[r2SCAN] Bi2CuO4 (1 0 0) surface [#139], 3.9 Å film: workfunction = 4.70 eV; vs experiment: Bi2CuO4 (P4/ncc): work function 5.79 eV (film, UPS secondary-electron cutoff)
[r2SCAN] ZrPtPd4 [#216]: bulk modulus B_0 = 194 GPa
[HSE06] Ba2ZnIn, slab cut parallel to the (110) plane, about 14 Å thick: DOS within ~0.2 eV of E_F = 0.743 states/eV per atom
[optPBE-vdW] ordered Mg0.875Zn0.125Se0.125Te0.875 [#25]: electron effective mass m* = 0.18 m₀
[PBEsol] scheelite GdNbO4 (1 0 1) surface, 14.2 Å film: EA = 2.49 eV
[PBEsol] Ag3Zn3Al [#176]: bulk modulus B_0 = 111 GPa
[HSE06+D3(BJ)] Al2GaS3 [C2/m]: theoretical band-gap energy = 2.51 eV
[HSE06] In2Ga4P3Sb3 [#156], neutral P vacancy (next to 1 Ga and 3 In), 48-atom cell (remark: doubtful): cell spin magnetic moment = 0.000 μ_B, largest atomic spin magnetic moment = 0.028 μ_B
[PET-OMat-S (machine-learned potential)] CsCl-type VRu, Hf substituting for vanadium, 1 in 16: energy of substitution = -0.58 eV
[r2SCAN] CdGa2GeO6 (0 0 1) surface [#15], 10.5 Å film: ionization energy = 7.24 eV
[MS1] Ra2FeTaO6 [#225], neutral O vacancy, 40-atom cell (remark: not the ground state): cell spin magnetic moment = 18 μ_B, largest atomic spin magnetic moment = 4.075 μ_B
[MGGAC] Ti4CuSe8 [I-4m2], neutral N interstitial, 26-atom cell: DOS within ~0.4 eV of E_F = 0.423 states/eV per atom
[HSE06] ordered In0.25Al0.75P [#160], Cd substituting for In, 1 in 4 (remark: doubtful: it includes the strain energy of another functional's geometry): energy of substitution = 1.28 eV
[PBEsol] MnIr3 [#221], neutral antisite Mn on the Ir sublattice, 32-atom cell, Ir-rich (remark: doubtful): E_form = 0.31 eV
[PBEsol] SrCeI4 [#15], Lu substituting for Sr, 1 in 4: lattice constant a = 9.954 Å, cell length b = 14.77 Å, length of lattice vector c = 7.400 Å, doped-site bond distance d_avg, averaged over the 8 nearest neighbours = 3.307 Å, change in average atomic volume = -1.238 %
[PBEsol] Rb2PbSn2Se4 [C2/m] (remark: doubtful): electron effective mass m* = 0.49 m₀
[HSE06] Ir4InSe8 (0 0 1) surface [#216], 15.9 Å film: workfunction = 5.52 eV
[r2SCAN] Mn2ZnO6 [#162], neutral Mn vacancy, 27-atom cell, from the pure elements (remark: doubtful): E_form = 9.88 eV
[r2SCAN] TaVFe4 [#216], neutral antisite Ta on the vanadium sublattice, 24-atom cell: average outward breathing displacement of the defect's nearest neighbours = 0.018 Å, greatest distance moved by any host atom = 0.076 Å
[HSE06] LaYP2 [R-3m], (11-20) surface, 10.2 Å film (remark: doubtful: it includes the strain energy of another functional's geometry): surface energy = 1.44 J m⁻²
[MACE-MPA-0 (machine-learned potential)] CrIr3 [#221], Ta substituting for Ir, 1 in 24: energy of substitution = -0.14 eV
[r2SCAN] Sc10As3Se3 [#157]: lattice constant a = 7.991 Å, length of lattice vector c = 5.572 Å
[HSEsol+SOC] SiGe [Pmma]: theoretical lowest direct band-gap energy E_dir = 0.973 eV
[HSE06] Sr3AgIn, slab cut parallel to the (001) plane, about 11 Å thick ({110} on the underlying tetragonal axes), with Ga for the outermost In: theoretical band-gap energy = 0.00 eV
[HSE06] WMo2Ge6 [#71]: DOS within ~0.2 eV of E_F = 0.086 states/eV per atom
[TM] Ba3Ag4In2 [#12] (remark: doubtful: it includes the strain energy of another functional's geometry): enthalpy of formation = -0.21 eV/atom
[r2SCAN+rVV10] hP12-WB2 [#194], Au substituting for W, 1 in 16: DOS within ~0.4 eV of E_F = 0.255 states/eV per atom
[PBEsol] AuInSn2 (11-20) surface [#160], 8.7 Å film: surface energy = 0.45 J m⁻²
[HISS] SrVZnF6 (11-20) surface [#149], 5.4 Å film (remark: doubtful: it includes the strain energy of another functional's geometry): surface energy = 0.58 J m⁻²
[HISS+SOC] Mg2Pb3S3Se2 (11-20) surface [#160], 4.0 Å film: ionization energy = 6.05 eV
[LDA] Ga7P3Sb4 [#8], B substituting for Ga (site 1 of 7), 1 in 21 (remark: doubtful: it includes the strain energy of another functional's geometry): energy of substitution = 1.11 eV
[PBEsol] Sr2SnO4 [#138]: lattice constant a = 5.790 Å, length of lattice vector c = 12.35 Å